Computed values

crystal & space group & system & functional & remark & result & measured \\
\hline
In4ScAlN6 & P3m1 & at 5 GPa & DFT-LDA & - & average volume per atom 14 Å^3/atom & - \\
hexagonal rubidium fluoride (RbF) & P6$_{3}$/mmc & - & SevenNet-0 (machine-learned potential) & - & ΔE (vs. Pm$\bar{3}$m phase) -75.93 meV per atom & - \\
orthorhombic GeSi$_{2}$O$_{6}$ & C222 & -1.5% biaxial strain in the (001) plane & DFT-LDA & - & calculated electronic band gap 5.2 eV & - \\
rhombohedral ordered AlP$_{0.5}$As$_{0.5}$ & R3m & - & GGA-PBE & - & CBM effective mass 0.32 m₀ & - \\
ZrTiN2 & C2/m & C2/m order & r2SCAN meta-GGA & - & ΔE$_{f}$ -1.9 eV per atom & - \\
cubic Mg$_{2}$TlZn & F$\bar{4}$3m & - & PET-MAD-S 1.6 (machine-learned potential) & - & elastic stiffness c11 21.88 GPa; elastic stiffness c12 48.88 GPa; elastic stiffness c44 0.29 GPa & - \\
Hf2MoMnAl2 & Amm2 & -1% biaxial strain in the (010) plane & GGA-PBE & - & total magnetic moment per atom 0.2 μB per atom & - \\
cubic Pd$_{3}$Ir & Pm$\bar{3}$m & - & r2SCAN meta-GGA & - & average volume per atom 15 Å^3/atom & - \\
Cu2GaAlTe4 & I-4 & - & GGA-PBE & - & calculated electronic band gap 0.7 eV & Cu2GaAlTe4 (alloy, I-42d): band gap 1.65 eV (film, optical absorption) \\
tetragonal lead titanate & P4mm & +1.2% uniaxial strain along [001] & SevenNet-l3i5 (machine-learned potential) & - & strain energy 0.204 meV per atom; σ (uniaxial, tension positive) 0.390 GPa & - \\
monoclinic Ge$_{2}$Si & C2/m & at 8 GPa & GFN1-xTB (tight binding) & without LO-TO splitting & highest-frequency Γ mode without LO–TO splitting 456 1/cm & - \\
CrN & I4/mmm & -3% biaxial strain in the (001) plane & GGA-PBEsol & - & out-of-plane strain ε$_{⊥}$ for the (001) orientation 1.039 % & - \\
tungsten diselenide (WSe$_{2}$) & - & 2D form, +6% uniaxial strain in its plane, at right angles to a shortest lattice vector, other dimensions held & GGA-PBEsol & - & strain energy 42.65 meV per atom; uniaxial membrane stress (negative in compression) 6.889 N/m & - \\
SrNbO2Se & P4/mmm & at 10 GPa & AM05 & - & calculated electronic band gap 0.0 eV & - \\
hexagonal tungsten disulfide (WS$_{2}$) & P6$_{3}$/mmc & +1.5% uniaxial strain along [1-100] & PBE+D3(BJ) & - & average volume per atom 18 Å^3/atom & unstrained WS2 (P63/mmc): volume 17.68 Å³/atom (diffraction) \\
tetragonal ScGaAlN$_{3}$ & I4mm & - & SevenNet-l3i5 (machine-learned potential) & - & average volume per atom 10 Å^3/atom & - \\